DFT results

cubic titanium tetrabromide was studied in PBE, where its unit cell dimension a equals 12.489 Å. In the lab, TiBr4 (Pa-3) shows a = 11.25 Å (cubic, SnI4 type). InTi₂C MAX phase was studied in r2SCAN+D4, where its atomic volume equals 14.9 Å^3/atom. ZnNd₂BaO₅ (I4/mcm) was studied in LDA, where its atomic volume equals 14.0 Å^3/atom. Measurements on it find a volume of 14.72 Å³/atom (diffraction). zinc aluminate spinel was studied in PET-OMAD, Reuss's bound at 300 K, on a structure that the potential relaxed and DFT didn't, where its bulk modulus B equals 190 GPa. When it is measured, the bulk modulus is 201.7 GPa. cobalt(II) bromide (P3̄m1) was studied in PBEsol, where its isotropic shear modulus equals 9.17 GPa, its polycrystalline Young's modulus E equals 22.8 GPa, its polycrystalline Poisson's ratio ν equals 0.246, its C11 equals 65.4 GPa, its C12 equals 17.9 GPa and its C13 equals 3.8 GPa. NaCl-type lithium bromide was studied in RPBE, where its bulk modulus B equals 22 GPa. In the lab, LiBr (Fm-3m) shows a bulk modulus of 23.8 GPa (NaCl structure, 298 K, adiabatic). Within HSEsol, NbN (Fm-3m) is found to have an isotropic shear modulus of 161 GPa, a polycrystalline Young's modulus E of 421 GPa, a polycrystalline Poisson's ratio ν of 0.307, a C11 of 816 GPa, a C12 of 138 GPa and a C13 of 138 GPa. Experiment gives NbN (Fm-3m) a shear modulus of 165 GPa (Voigt average of elastic constants measured by neutron scattering), a Young's modulus of 360 GPa (cubic, 298 K), a Poisson's ratio of 0.26 (sound velocity), a C11 of 608 GPa (295 K, neutron scattering) and a C12 of 134 GPa (295 K, neutron scattering). Within PBEsol, orthorhombic lanthanum scandate is found to have a ΔEf of -3.62 eV per atom.